First-principles data

formula & symmetry & system & functional & remark & valence band maximum below the vacuum level [eV] & measured \\
\hline
rhombohedral CuAlS$_2$ & R-3m & (01-12)-oriented surface & DFT-r2SCAN & - & 6.01 & - \\
hexagonal KCuTe & P6$_3$/mmc & (11-24)-oriented surface & DFT-r2SCAN & - & 3.65 & - \\
orthorhombic MgSnAsP & I2$_1$2$_1$2$_1$ & (102)-oriented surface & r2SCAN+rVV10 & - & 5.37 & - \\
monoclinic TlBiF$_4$ & P2$_1$/m & (001)-oriented surface & DFT-r2SCAN & - & 6.38 & - \\
MgAl2SiN4 & I-42m & (102) surface & DFT-r2SCAN & - & 5.17 & - \\
Sr4Cu2O7 & P21/c & (100) surface & r2SCAN+U & - & 3.70 & - \\
rhombohedral In$_3$PTe$_3$ & R3m & (11-20)-oriented surface & r2SCAN+rVV10 & - & 5.71 & - \\
tetragonal YSb(PO$_4$)$_2$ & I-4m2 & (100)-oriented surface & DFT-r2SCAN & - & 6.83 & - \\
orthorhombic HgGaSbTe & Pmn2$_1$ & (010)-oriented surface & r2SCAN+rVV10 & - & 4.71 & - \\
orthorhombic KTaB$_2$O$_6$ & Pmn2$_1$ & (010)-oriented surface & DFT-r2SCAN & - & 6.65 & - \\
fluorite-type RaF$_2$ & - & (111)-oriented surface & r2SCAN+rVV10 & - & 7.38 & - \\
orthorhombic Ta$_2$O$_5$ & Pmmn & (110)-oriented surface & DFT-r2SCAN & - & 6.80 & - \\
monoclinic La$_2$NiPtO$_6$ & P2$_1$/c & (011)-oriented surface & DFT-r2SCAN & - & 4.27 & - \\
HgCdO2 & C2/m & (11-1) surface & DFT-r2SCAN & - & 5.32 & - \\
orthorhombic BaYCuS$_3$ & Cmcm & (130)-oriented surface & DFT-r2SCAN & - & 4.01 & - \\
triclinic K$_2$SnSe$_3$ & P-1 & (101)-oriented surface & r2SCAN+rVV10 & - & 5.14 & - \\
Sr5ZrTi4O15 & R-3m & (01-12) surface & r2SCAN+rVV10 & - & 5.95 & - \\
Ba3TaP3O & Pnma & (001) surface & r2SCAN+rVV10 & - & 3.31 & - \\
orthorhombic Tb$_2$ZrSe$_5$ & Pnma & (001)-oriented surface & DFT-r2SCAN & 4f levels left out & 5.96 & - \\
orthorhombic Sn$_3$Te$_2$Se & Pnma & (100)-oriented surface & r2SCAN+rVV10 & - & 4.52 & - \\
rhombohedral BiGeTe$_3$ & R-3 & (0001)-oriented surface & r2SCAN+rVV10 & - & 5.24 & - \\
rhombohedral Cs$_2$RbAg$_3$P$_2$ & R-3m & (0001)-oriented surface & r2SCAN+rVV10 & - & 2.26 & - \\
triclinic Gd$_3$AlO$_6$ & P-1 & (-111)-oriented surface & DFT-r2SCAN & - & 5.22 & - \\
monoclinic Dy$_2$Te$_4$O$_{11}$ & C2/c & (001)-oriented surface & DFT-r2SCAN & 4f levels left out & 5.71 & - \\
trigonal CdSe & P3$_2$21 & (01-12)-oriented surface & r2SCAN+rVV10 & - & 5.91 & CdSe (P63mc): ionisation energy = 6.62 eV (photoemission) \\
rhombohedral MgZrO$_3$ & R-3 & (0001)-oriented surface & DFT-r2SCAN & - & 6.13 & - \\
BaHfN2 & P4/nmm & (001) surface & DFT-r2SCAN & - & 2.06 & - \\
Zn$_2$SiO$_4$-III & - & (210)-oriented surface & r2SCAN+rVV10 & - & 7.34 & - \\
KGaTe2 & I-42d & (110) surface & r2SCAN+rVV10 & - & 4.93 & - \\
orthorhombic BaZnF$_4$ & Cmc2$_1$ & (010)-oriented surface & r2SCAN+rVV10 & - & 7.58 & - \\
monoclinic AlCrO$_3$ & C2/c & (110)-oriented surface & r2SCAN+U & - & 5.64 & - \\
fingerite (Cu$_{11}$V$_6$O$_{26}$) & - & (1-10)-oriented surface & r2SCAN+U & - & 6.83 & - \\